When a neutral O vacancy (next to 1 Ni) in Ba2NiO4 (I4/mmm) (35-atom cell, from the pure elements) is calculated with hybrid DFT (HSE06) (remark: doubtful: it includes the strain energy of another functional's geometry), the formation enthalpy is -0.3 eV.

When SrPtAl6 (P4/mmm) is calculated with r²SCAN+SOC, the mean density of states in a window of roughly ±0.4 eV centred on EF is 0.275 states/eV per atom.

We ran AM05 on the neutral zinc vacancy in intermetallic Mg₆ZnGa (No. 38) (32 atoms per supercell, pure elements as reference) (remark: doubtful: it includes the strain energy of another functional's geometry) and found that its formation enthalpy is 0.9 eV.

When a neutral B vacancy (4-fold site) in VB3 (R-3m) (32-atom cell) is calculated with DFT (r2SCAN), the average outward breathing displacement of the defect's nearest neighbours is -0.007 Å and the max. displacement of host atoms is 0.158 Å.

We ran TPSSh on neutral fluorine in an interstitial position in ruthenium silver bismuth oxide RuAgBi₂O₆ (No. 146) (30 atoms/cell) (remark: doubtful: the run may have ended in a false, metastable or unconverged electronic or spin state) and found that its theoretical energy gap between occupied and unoccupied states is 0.000 eV, its net spin magnetisation per cell is 6.001 μB and its maximum local spin moment is 1.856 μB.

When Sc5S6 (C2/m) is calculated with DFT (PBEsol), the mean density of states in a window of roughly ±0.4 eV centred on EF is 0.375 states/eV per atom.

When cadmium substituting for gallium in intermetallic BaPd₃Ga₂ (No. 191) (substituted fraction x = 1/12) is calculated with DFT (r2SCAN), the lattice parameter a is 5.823 Å, the c-axis length is 3.972 Å, the mean distance between the dopant and its 6 nearest neighbours is 2.715 Å and the ΔV_atom/V_atom is 1.002 %.

We ran DFT (r2SCAN) on SrCaPt2SiGe5 (Amm2) and found that its cell volume per atom is 20 Å3/atom.

We ran DFT (PBEsol) on the (0 0 1) face of intermetallic NiCu (No. 141) (8.7 Å thick) and found that its electron work function is 5.0 eV.

When antimony substituting for selenium (site 3 of 5) in Hf₄Se₅Te₃ (No. 156) (substituted fraction x = 1/15) is calculated with HSE06+D3(BJ) (remark: doubtful: the average over energy may be far from the value at the Fermi level itself, and can even change the other way), the mean density of states in a window of roughly ±0.4 eV centred on EF is 0.122 states/eV per atom.

We ran GW (G0W0@r²SCAN) on zirconium disulfide (ZrS₂) (No. 227) and found that its theoretical band gap is 1.4 eV. In experiments on ZrS2 (P-3m1), the band gap is 1.78 eV (single crystal, optical absorption).

We ran MACE-MPA-0 (machine-learned potential) on intermetallic BaRhPd₂Ga₄ (No. 166) and found that its formation enthalpy is -0.6 eV atom⁻¹.

We ran r²SCAN+D3(BJ)-ATM on V substituting for Zn in Hg3Zn2Te5 (Cm) (1 in 6) and found that its substitutional energy is 0.7 eV.

When intermetallic NbMo₃ (No. 123) is calculated with DFT (r2SCAN), the mean density of states in a window of roughly ±0.4 eV centred on EF is 0.505 states/eV per atom.

When the (1 1 0) face of iridium indium oxide IrInO₄ (No. 109) (7.0 Å thick) is calculated with optB88-vdW, the mean density of states in a window of roughly ±0.2 eV centred on EF is 0.711 states/eV per atom.

When the (1 1 0) face of intermetallic HfZr₄Ag (No. 123) (8.8 Å thick) is calculated with HISS (remark: doubtful: it includes the strain energy of another functional's geometry), the surface energy γ is 1.7 J/m².

When palladium substituting for nickel in 2H-barium nickelate (No. 194) (substituted fraction x = 1/6) is calculated with DFT (r2SCAN), the lattice parameter a is 5.657 Å, the c-axis length is 4.869 Å, the mean distance between the dopant and its 6 nearest neighbours is 2.004 Å and the ΔV_atom/V_atom is 2.088 %.

When a (110) film of Ti2TaIr (about 9 Å thick) is calculated with DFT (PBEsol), the electron work function is 4.3 eV.

When a sheet of ThSe2Cl2 (C2/m) (2 layers) is calculated with HSE12, the E_vac − E_CBM is 3.9 eV.

When a neutral Ta vacancy in LiSr3TaO6 (R-3c) (44-atom cell, from the pure elements) is calculated with MACE-MPA-0 (machine-learned potential), the formation enthalpy is 15.3 eV.

We ran hybrid DFT (HSE06) on phosphorus substituting for selenium (4-fold site) in beta-copper(II) selenide (substituted fraction x = 1/18) and found that its substitutional energy is 0.7 eV.

When the neutral tin vacancy in lead tin sulfide PbSnS₂ (No. 2) (32 atoms/cell) is calculated with hybrid DFT (HSE06) (remark: doubtful: the cells may differ in a second way, such as a distortion that only some of them made, so their differences needn't come from the stated change), the theoretical largest energy gap near the Fermi level is 0.631 eV and the theoretical energy gap between occupied and unoccupied states is 0.631 eV. Measurements on undoped PbSnS2 (Pnma) find an optical gap of 1.05 eV.

When a (112̄0)-oriented slab of magnesium palladium antimonide Mg₂Pd₃Sb (film thickness ~9 Å, plane indexed on the ordered lattice, Cd replacing the outermost Mg atoms) is calculated with hybrid DFT (HSE06), the mean density of states in a window of roughly ±0.2 eV centred on EF is 0.266 states/eV per atom.

We ran evGW0@r²SCAN on CaSnSeO₆ (No. 149) and found that its theoretical band gap is 5.0 eV.

When the plutonium bismuth antimonide Pu₄Bi₃Sb (No. 221) is calculated with hybrid DFT (HSE06) (remark: doubtful: it includes the strain energy of another functional's geometry), the E_mix (ref. PuBi and PuSb, both Fm3̄m) is -16.09 meV atom⁻¹.

When IrCo2Al4 (R-3m) is calculated with rev-vdW-DF2, the mean density of states in a window of roughly ±0.2 eV centred on EF is 0.599 states/eV per atom.

When the (101̄0) face of intermetallic Ir₅Pd (No. 164) (4.7 Å thick) is calculated with DFT (r2SCAN), the electron work function is 5.3 eV.

We ran DFT (r2SCAN) on the neutral gold vacancy in intermetallic Ca₃Mg₂Au₃ (No. 193) (32 atoms per supercell, pure elements as reference) and found that its formation enthalpy is 1.7 eV.

We ran hybrid DFT (HSE06) on intermetallic SrAl (No. 166) and found that its mean density of states in a window of roughly ±0.2 eV centred on EF is 0.409 states/eV per atom and its mean Fermi velocity ⟨vF⟩ is 3.812 10⁵ m/s.

When a (100)-oriented slab of YMnSiN (thickness: approx. 7 Å, indexing: ordered cell) is calculated with DFT-LDA, the mean density of states in a window of roughly ±0.2 eV centred on EF is 0.520 states/eV per atom, the spin polarization near the Fermi level is -12.38 % and the maximum local spin moment is 2.951 μB.

We ran DFT (r2SCAN) on the (0 1 0) face of niobium vanadium antimonide NbVSb₄ (No. 8) (3.6 Å thick) and found that its surface energy γ is 0.9 J/m².

When a (001)-oriented slab of strontium nitride fluoride (Sr₂NF) (roughly 13 angstroms thick) is calculated with hybrid DFT (HSE06), the theoretical smallest direct gap is 1.677 eV.